First-principles data

[GGA-PBEsol] PtSi (space group Pm-3m): formation energy from the elements = -0.29 eV atom⁻¹; vs expt.: PtSi (Pnma): formation enthalpy = -120 kJ/mol (298.15 K)
[GGA-PBE] cubic TiSrO3 (space group Pm-3m) (remark: without LO-TO splitting): ω_max(Γ) = 511 1/cm; vs expt.: highest zone-centre phonon = 546 cm⁻¹ (cubic perovskite, earlier experimental reports)
[GGA-PBEsol] Li2PNO2 (space group Cmc21), +3% biaxial strain in the (010) plane: longest P bond length in the first coordination shell = 1.651 angstrom, lattice strain Δd/d0 of the (010) planes = -1.530 %
[PET-OMAD-S (machine-learned potential)] MoTiN (space group Imma), +1% strain along the [010] axis, no transverse cell relaxation: E(ε) − E(0) = 1.457 meV per atom, uniaxial stress (tension positive) = 3.885 GPa
[GGA-PBE] PtK2H4 (space group I4/mmm): V/N = 18.8 Å^3/atom
[GGA-PBEsol] wurtzite InN (space group P63mc), +3% equibiaxial strain in (0001): V/N = 15.9 Å^3/atom; vs expt.: unstrained InN (P63mc): volume = 15.39 Å³/atom (diffraction)
[GGA-PBE] AlGaIn2N4 (space group P3m1): unit-cell parameter a = 3.370 angstrom, c = 11.05 angstrom, density = 5.841 g/cm3, avg. NN distance rNN = 2.008 angstrom
[GGA-PBE] TaCuO3 (space group Cmcm) (remark: doubtful): mh* (harmonic average over directions) = 1.533 m0
[GGA-PBE] Pt2CoSi6 (space group P-3m1) (remark: doubtful: it includes the strain energy of another functional's geometry): formation energy from the elements = -0.44 eV atom⁻¹
[GGA-PBE] Pd2RuIrGe2 (space group P-6m2): N(E) within ~0.2 eV of EF = 0.727 states/eV per atom
[HSE06@PBE] GaIn3Se2S2 (space group P3m1): theoretical direct band gap = 1.302 eV
[PET-OMat-S (machine-learned potential)] V2Ti2CN (space group I-4m2) (remark: without LO-TO splitting): ω_max(Γ) = 714 1/cm
[MACE-MPA-0 (machine-learned potential)] FeBiO3 (space group R3m): V/N = 13.7 Å^3/atom; vs expt.: FeBiO3 (R3c): volume = 12.48 Å³/atom (diffraction)
[GGA-PBEsol] NaMoO2 (space group R-3m): N(E) within ~0.2 eV of EF = 0.263 states/eV per atom, ⟨vF⟩ = 6.328 10⁵ m/s
[GGA-PBEsol] Cd2SSe (space group Pmc21), Pmc21 order with 25% unlike pairs (remark: doubtful: it includes the strain energy of another functional's geometry): formation energy from the elements = -0.57 eV atom⁻¹
[DFT-LDA] Si4Ge3C (space group P-43m), -1.5% uniaxial strain along [111] (remark: doubtful: it includes the strain energy of another functional's geometry): E(ε) − E(0) = -3.596 meV per atom